DFT results

| Crystal | Symmetry | System | Theory | Remark | Result | measured |
|---|---|---|---|---|---|---|
| B1 KBr | - | - | PBE | - | K0 13 GPa | bulk modulus 14.9 GPa (298 K, adiabatic, from single-crystal elastic constants, ultrasonic) |
| AuSn3 | Pm-3m | - | PBEsol | - | formation energy 0.00 eV/atom | - |
| HfTaC | P3m1 | on the lattice of HfMoC | WC | - | D(E) averaged from about 0.2 eV below to about 0.2 eV above EF 0.837 states/eV per atom; average vF 3.317 10⁵ m/s | - |
| 2H delafossite AgAlO₂ | - | - | HSE03 | - | calculated minimum direct band gap 3.956 eV | - |
| TaVC₂ | P3̄m1 | - | PBEsol+SOC | - | D(E) averaged from about 0.2 eV below to about 0.2 eV above EF 0.563 states/eV per atom; average vF 3.352 10⁵ m/s | - |
| BaAuSb | P6₃/mmc | - | PBEsol | - | lattice parameter a 4.745 Å; c-axis lattice parameter 9.228 Å; density ρ 8.418 g/cm3; ⟨dNN⟩ 3.020 Å | a = 4.75, c = 9.327 Å (synchrotron powder X-ray diffraction) |
| rock-salt TiC | - | -1% strain applied along the [111] axis | PBEsol | - | D(E) averaged from about 0.2 eV below to about 0.2 eV above EF 0.149 states/eV per atom; direction-averaged Drude plasma frequency 3.621 eV; Drude plasma frequency for light polarized in the basal plane 3.547 eV; intraband plasma energy for polarisation parallel to the c axis 3.763 eV; direction-averaged ρλ 23.47 10⁻¹⁶ Ω m²; product of resistivity and electron mean free path in the ab plane 24.90 10⁻¹⁶ Ω m² | - |
| Ta₂RuCu | I4/mmm | - | PBEsol | - | volume 15.0 Å³ per atom | - |
| In₂AlP₃ | I4̄m2 | - | PBEsol | - | lattice parameter a 4.059 Å; c-axis lattice parameter 17.19 Å; density ρ 4.098 g/cm3; ⟨dNN⟩ 2.461 Å | - |
| LaAuGe | P6₃mc | (0001) biaxial strain, ε∥ = +1.5%, ε⊥ = 0 | PBEsol | doubtful | D(E) averaged from about 0.2 eV below to about 0.2 eV above EF 0.139 states/eV per atom | - |
| InAlN₂ | R3̄m | - | PBEsol | - | K0 215 GPa | - |
| HfPt2Sn | Fm-3m | - | r2SCAN | - | volume 18.0 Å³ per atom | - |
| PbTiO₃ | P4mm | P = 12 GPa | LDA | - | calculated minimum direct band gap 1.533 eV | - |
| RuSe2 | Pnnm | - | PBEsol | - | calculated bandgap 0.61 eV | RuSe2 (Pa-3): band gap 0.76 eV (single crystal, optical absorption) |
| A15 Nb₃Sn | - | - | PBEsol | - | volume 18.2 Å³ per atom | volume 18.49 Å³/atom (diffraction) |
| zinc-blende InP | F-43m | +1.5% biaxial strain in the (001) plane | PBEsol | - | calculated minimum direct band gap 0.399 eV | unstrained InP (zinc blende, F-43m): band gap 1.34 eV (300 K) |
| TiMoN | P3m1 | - | PBE | - | formation energy -1.01 eV/atom | - |
| Zr₂NbCN₂ | I4mm | - | r2SCAN | - | ρλ product along [001] 23.54 10⁻¹⁶ Ω m² | - |
| calcite CaCO₃ | R3̄c | +1.5% strain applied along the [0001] axis | LDA | doubtful | electron effective mass m* 1.88 m_e | - |
| AuPd₂AgSn₂ | P3̄m1 | lattice fixed to that of AuPd₂InSn₂ | PBEsol | - | D(E) averaged from about 0.2 eV below to about 0.2 eV above EF 0.379 states/eV per atom; direction-averaged Drude plasma frequency 6.458 eV; Drude plasma frequency for light polarized in the basal plane 6.764 eV; intraband plasma energy for polarisation parallel to the c axis 5.796 eV; direction-averaged ρλ 11.45 10⁻¹⁶ Ω m²; product of resistivity and electron mean free path in the ab plane 10.61 10⁻¹⁶ Ω m² | - |
| AlVC₂ | R3̄m | - | PW91 | - | D(E) averaged from about 0.2 eV below to about 0.2 eV above EF 0.250 states/eV per atom; average vF 5.243 10⁵ m/s | - |
| AlBP2 | P-4m2 | at 5 GPa | PBEsol | - | electron effective mass m* 0.43 m_e | - |
| ZrTi3N4 | Pm-3m | - | PW91 | - | volume 10.4 Å³ per atom | - |
| SiC | P3m1 | (0001) biaxial strain, ε∥ = +1.5%, ε⊥ = 0 | PBEsol | - | ⟨dNN⟩ 1.808 Å; d_min(C–first shell) 1.613 Å; maximum distance from C to its first-shell neighbors 1.912 Å | - |